Computed values

[r2SCAN+rVV10] C16H13BrO2S [#2]: mean electron effective mass = 3.50 m_e
[r2SCAN+rVV10] Y3AlTe [C2/m]: states at Fermi level with spin-orbit coupling = 0.47 per eV per atom
[r2SCAN+rVV10] NaTlSe [Pnma]: formation energy = -0.83 eV/atom
[r2SCAN+rVV10] KNpSeTe [#160]: mean Bader basin volume (K) = 22.6 Å³, mean Bader basin volume (Np) = 23.3 Å³, mean Bader basin volume (Te) = 48.0 Å³, mean Bader basin volume (Se) = 39.9 Å³
[r2SCAN] Rh2Te3 [#167]: states at the Fermi level per eV per atom of its element (Rh 4d) = 0.34, states at the Fermi level per eV per atom of its element (Te 5s) = 0.039, states at the Fermi level per eV per atom of its element (Te 5p) = 0.22
[r2SCAN] La4O2Se3 [#12]: electrons per atom (filled shells, La 5d) = 1.6, band centre from the Fermi level (filled shells, La 5d) = -3.98 eV, electrons per atom (filled shells, La 4f) = 0.2, band centre from the Fermi level (filled shells, La 4f) = -3.61 eV, electrons per atom (filled shells, O 2p) = 4.7, band centre from the Fermi level (filled shells, O 2p) = -5.42 eV
[r2SCAN] Ca3Ga11 [Immm]: interband ε2 (3 eV) = 18, interband ε2 (5 eV) = 5.1
[r2SCAN+U] CaFe4La3O12 [#6]: formation energy = -2.68 eV/atom
[r2SCAN] K2NpO6Sr2 [#12]: net magnetic moment = 0.09 μB/atom
[r2SCAN] Al2Au8Ca [#12]: states at Fermi level with spin-orbit coupling = 0.27 per eV per atom
[r2SCAN] Mn2Sc3Si3 [#63]: bulk modulus = 99 GPa
[r2SCAN+rVV10] Tl3TbAc2Te6 [C2/m] (remark: 4f levels left out): calculated band gap = 1.23 eV
[r2SCAN] Ge2LaRh [#71]: electrons per atom (filled shells, Ge 4s) = 1.4, band centre from the Fermi level (filled shells, Ge 4s) = -8.48 eV, electrons per atom (filled shells, Ge 4p) = 2.7, band centre from the Fermi level (filled shells, Ge 4p) = -2.75 eV
[r2SCAN+U] iron ludwigite (BFe3O5) [#55]: electron mass (along c) = 20 m_e
[r2SCAN] cotunnite hafnium oxide: elastic constant (C11) = 490 GPa, elastic constant (C12) = 168 GPa, elastic constant (C13) = 199 GPa, elastic constant (C22) = 361 GPa, elastic constant (C23) = 146 GPa, elastic constant (C33) = 417 GPa
[r2SCAN] CuMnNi2 [#123]: resistivity times mean free path along worst axis = 11.7 ×10⁻¹⁶ Ω m², spin polarisation of current = 72 %
[r2SCAN] GaO6PtTa [#102]: distance to the next valence band = 0.00 eV
[r2SCAN] Cu11Sb3 [Amm2]: interband ε2 (0.5 eV) = 100, interband ε2 (0.75 eV) = 64, interband ε2 (1 eV) = 37, interband ε2 (1.25 eV) = 32, interband ε2 (1.5 eV) = 29, interband ε2 (2 eV) = 25
[r2SCAN+U] CrCuFeO4 [#91]: electron density of states mass = 0.92 m_e, effective density of conduction states at 300 K = 2.2e+19 per cm³, distance to the next conduction band of its spin = 0.03 eV, distance to the conduction bottom of the other spin = 1.02 eV, hole mass = 8.7 m_e, hole density of states mass = 4.9 m_e
[r2SCAN] Ge13Os4Tb3 [#223]: states at Fermi level with spin-orbit coupling = 0.38 per eV per atom
[r2SCAN+rVV10] Ba2AuZn [R3m]: states at the Fermi level per eV per atom of its element (Ba 5d) = 1.21, states at the Fermi level per eV per atom of its element (Au 5d) = 0.060, states at the Fermi level per eV per atom of its element (Zn 3d) = 0.005
[HSE06] MgCr2O4 [Cmcm]: calculated band gap = 4.42 eV; vs lab value: MgCr2O4 (Fd-3m): band gap 3.47 eV (nanostructure, UV-vis absorbance)
[r2SCAN+rVV10] Ce3S8Tl4 [#166]: calculated band gap = 0.31 eV
[r2SCAN shifted to the HSE06 gap] CdCl9Cu7KO8Se2 [#12]: onset of direct absorption at 1 per μm = 3.06 eV, calculated onset above band gap = 0.16 eV, onset of direct absorption at 10 per μm = 3.31 eV, direct absorption at 589 nm = 0.00 per μm, efficiency of an ideal solar cell 0.5 μm thick by direct absorption = 3.8 %
[r2SCAN] B2MoNb [#38]: elastic constant (C11) = 563 GPa, elastic constant (C12) = 173 GPa, elastic constant (C13) = 172 GPa, elastic constant (C22) = 513 GPa, elastic constant (C23) = 188 GPa, elastic constant (C33) = 529 GPa
[r2SCAN+U] LaMo4O14Y3 [#2]: elastic constant (C45) = -0.6 GPa, elastic constant (C46) = -0.7 GPa, elastic constant (C56) = -5.6 GPa
[r2SCAN] YSe3O9 [Cc]: net magnetic moment = 0.08 μB/atom
[r2SCAN+U] FeLa3LiO8Sr [#38]: distance to the next valence band of its spin = 0.12 eV
[r2SCAN] Cu8La6O3P8 [#21]: electrons per atom (filled shells, La 5d) = 1.8, band centre from the Fermi level (filled shells, La 5d) = -3.78 eV, electrons per atom (filled shells, La 4f) = 0.2, band centre from the Fermi level (filled shells, La 4f) = -2.77 eV, electrons per atom (filled shells, Cu 3d) = 9.7, band centre from the Fermi level (filled shells, Cu 3d) = -3.59 eV
[r2SCAN] NaTl (sodium thallide) [#63] (remark: elastically unstable): density = 6.41 g/cm³
[HSE06] C7H8N6O2S [#2]: calculated least direct gap = 2.92 eV, calculated band gap with spin-orbit coupling = 2.89 eV
[r2SCAN+U] NiGa2CrO6 [C2/c]: quadrupole coupling size (Ga) = 15.7 MHz, highest NQR line (Ga) = 8.23 MHz, field gradient Vzz (Cr) = 6.94 ×10²¹ V/m², field gradient's asymmetry (Cr) = 0.43, quadrupole coupling size (Cr) = 25.2 MHz, highest NQR line (Cr) = 13.0 MHz